Calculated properties

(11-20)-oriented trigonal CsRbCd2P2 surface (space group P-3m1), 8.8 Å thin film
functional: mBEEF
ionization potential (IP): 3.65 eV

BaCu2Te2 (space group Pnma)
functional: PBEsol
cell parameter a: 9.944 Å
unit cell dimension b: 4.395 Å
cell length c: 11.34 Å
ρ: 6.964 g/cm3
mean nearest-neighbour distance: 2.751 Å
avg. distance from Te to its 4 NNs: 2.636 Å
measured: a = 10.124, b = 4.458, c = 11.464 Å (powder X-ray diffraction, on the paper's own axes)

Bi2Sb2Ga2Te9, Ge substituting for Sb in a sheet, 1 in 4
functional: HSE06
calculated maximum bandgap in the neighbourhood of the Fermi energy: 0.816 eV
calculated gap between the highest occupied and lowest unoccupied levels: 0.000 eV

orthorhombic MnAl2 (space group Fddd), neutral C at an interstitial site (C(i)), supercell of 24 atoms
functional: PBEsol+DMFT
largest lasting magnetic moment of any d shell in the paramagnetic regime: 1.395 μ_B
max. instantaneous d moment: 2.365 μ_B

(010)-oriented monoclinic InAl2P2As surface (space group Cm), 10.0 Å thin film
functional: HSE06
electron affinity: 4.21 eV

SrPd2InSi (space group P4/nmm), (100) surface, 4.3 Å film
functional: PBEsol
remark: doubtful
DOS within ~0.2 eV of EF: 0.418 states/eV per atom

monoclinic RbAuZnS2 (space group C2/m)
functional: r2SCANh
calculated maximum bandgap in the neighbourhood of the Fermi energy: 2.804 eV
calculated gap between the highest occupied and lowest unoccupied levels: 2.804 eV

stannite Cu2HgSnTe4, Zn dopant on a Hg site (Zn(Hg)), 1 of 4 replaced
functional: r2SCAN+SOC
energy of substitution: -0.55 eV

Y3Rh2PdIn3 (space group P-62m)
functional: r²SCAN
DOS within ~0.2 eV of EF: 0.637 states/eV per atom

zinc-blende mercury selenide, Ir dopant on a Hg site (Ir(Hg)), 1 of 16 replaced
functional: SevenNet-0 (machine-learned potential)
energy of substitution: 0.73 eV

(001)-oriented monoclinic TiAgIn surface (space group C2/m), 9.6 Å thin film
functional: HSE06
remark: doubtful: a label or description may not fit the structure that was computed
work function φ: 4.32 eV

Ti2TaZn6 (space group P6/mmm), neutral Ti vacancy, 27-atom cell
functional: HSE06
DOS within ~0.4 eV of EF: 0.439 states/eV per atom